First-principles data

| Formula | Symmetry | Case | Theory | Remark | Result | observed |
|---|---|---|---|---|---|---|
| sphalerite (zinc monosulfide) | - | -1% axial strain in the [110] direction | PBEsol on HSE06 bands + spin-orbit coupling | - | directionally averaged electron mobility at 300 K 465.3 cm² V⁻¹ s⁻¹; electron mobility μ_e in the loading direction at T = 300 K 454.7 cm² V⁻¹ s⁻¹; μ_n (⊥ stress, avg., 300 K) 470.6 cm² V⁻¹ s⁻¹; μ_p at 300 K (isotropic average) 61.01 cm² V⁻¹ s⁻¹; μ_h along the stress axis at 300 K 103.9 cm² V⁻¹ s⁻¹; mean hole mobility transverse to the applied stress at 300 K 39.55 cm² V⁻¹ s⁻¹ | ZnS (cubic, -43m, F-43m): electron mobility 165 cm²/(V s) (300 K, undoped); unstrained ZnS (cubic, F-43m): hole mobility 0.001 m²/(V s) (298 K) |
| InGaBP3 | Imm2, No. 44 | - | LDA | - | computed energy band gap 0.32 eV | - |
| gamma-vanadium dihydride | - | - | LDA | - | bulk modulus 201 GPa | - |
| fergusonite lanthanum orthoniobate | C2/c, No. 15 | - | PBEsol | - | bulk modulus 129 GPa | bulk modulus 111 GPa |
| ruthenium diphosphide (RuP2) | Immm, No. 71 | - | MACE-MPA-0 (machine-learned potential) | - | volume per atom 15.0 Å3/atom | RuP2 (Pnnm): volume 14.42 Å³/atom (diffraction) |
| SrHgO2 | R-3m, No. 166 | - | LDA | - | volume per atom 19.0 Å3/atom | SrHgO2 (P3221): volume 20.14 Å³/atom (diffraction) |
| B2AsSb | P-4m2, No. 115 | - | GW (G0W0@PBE) | - | computed energy band gap 1.27 eV | - |
| ordered Sc0.5Ga0.5N | P3m1, No. 156 | - | PBEsol | - | computed lowest direct bandgap 2.285 eV | - |
| B2 TiRu | Pm-3m | +3% biaxial strain in the (110) plane | PBE | without LO-TO splitting | highest optical phonon frequency at Γ 211 1/cm | - |
| MoB | P-6m2 | on the lattice of MoC | WC | - | density of states within about 0.2 eV of the Fermi energy 0.816 states/eV per atom; average electron speed at the Fermi level 4.618 10⁵ m/s | - |
| zinc-blende gallium monophosphide | F-43m, No. 216 | pressure: 0.5 GPa | PBEsol | - | volume per atom 20.0 Å3/atom | GaP (F-43m) at ambient pressure: volume 20.24 Å³/atom (diffraction) |
| TiAgIr2 | P4/mmm, No. 123 | - | PBEsol | - | direction-averaged ρλ 10.04 10⁻¹⁶ Ω m²; ρ_0λ within the basal plane 8.973 10⁻¹⁶ Ω m²; c-axis resistivity–mean free path product 13.18 10⁻¹⁶ Ω m²; ν (Hill average) 0.296; speed of sound (longitudinal, polycrystalline) 5.183 km s⁻¹; polycrystalline shear wave velocity 2.788 km s⁻¹ | - |
| LiGa | Fd-3m | - | PBE+D3(BJ) | - | volume per atom 14.3 Å3/atom | volume 14.54 Å³/atom (diffraction) |
| HfTiB2 | P4/mmm | - | PBEsol | - | second-order elastic constant C13 56.27 GPa; second-order elastic constant C33 421.5 GPa; second-order elastic constant C44 53.72 GPa; Drude plasma energy ħω_p averaged over directions 6.917 eV; intraband plasma frequency ω_p (E ∥ ab) 6.882 eV; c-axis Drude plasma frequency 6.986 eV | - |
| rutile tin(IV) oxide | - | [001] axis strained by +1%, remaining dimensions unchanged | HSE06@PBE | - | computed energy band gap 2.58 eV | unstrained SnO2 (rutile, P42/mnm): band gap 3.5 eV |
| SnPb3Te4 | Pm-3m, No. 221 | - | PBEsol | - | bulk modulus 46 GPa | - |